First-principles data

At the BEEF-vdW level, AlB₂ (P6/mmm) shows an atomic volume of 8.5 Å³ per atom.
At the PET-OMAD-S (machine-learned potential) level, ordered Hg₀.₇₅Mg₀.₂₅S (P4̄3m) shows an atomic volume of 24.5 Å³ per atom.
At the BEEF-vdW level, MgHfZn₂ (Fm3̄m) shows an atomic volume of 17.8 Å³ per atom.
According to EAM (force field), CuAl (P6/mmm) has an atomic volume of 16.7 Å³ per atom. In the lab, CuAl (C2/m) shows a volume of 14.03 Å³/atom (diffraction).
According to DFT (r2SCAN), AgCuAl₄ (P4/mmm) has an atomic volume of 17.1 Å³ per atom.
At the AM05 level, Pt (R-3m) shows an atomic volume of 15.0 Å³ per atom. In experiments on Pt (Fm-3m), the volume is 15.09 Å³/atom (diffraction).
According to DFT (PBEsol), Mg₂Cd₂S₃Se (P3m1) has an atomic volume of 24.5 Å³ per atom.
At the DFT (r2SCAN) level, LiSc₂TaO₆ (R3) (ε_biax = +2.25% in the (0001) plane) shows an atomic volume of 11.9 Å³ per atom.
At the DFT (PBEsol) level, SrYAgSe₃ (Cmcm) shows an atomic volume of 24.6 Å³ per atom.
At the TM level, KCaClBr2 (Cmcm) shows an atomic volume of 29.7 Å³ per atom.
According to PBEsol+D3, K₂FCl (R3̄m) has an atomic volume of 23.6 Å³ per atom.
At the PBEsol+D3 level, AlInGa₄P₂As₄ (C222) shows an atomic volume of 22.7 Å³ per atom.